Neutral hydrogen at an interstitial site in rocksalt SrS in Fm-3m (periodic cell with 32 atoms) was studied in evGW0@r²SCAN (remark: doubtful), where its calculated max. energy gap near E_F equals 2.088 eV. In experiments on undoped SrS (Fm-3m), the band gap is 4.32 eV (an indirect gap, at an unstated temperature).
Within DD-r²SCANH, a neutral vacant tellurium site in trigonal Al2 Mg2 Se3 Te2 in P-3m1 (periodic cell with 63 atoms) is found to have a calculated max. energy gap near E_F of 2.347 eV and a calculated E_gap (HOMO-LUMO) of 2.347 eV.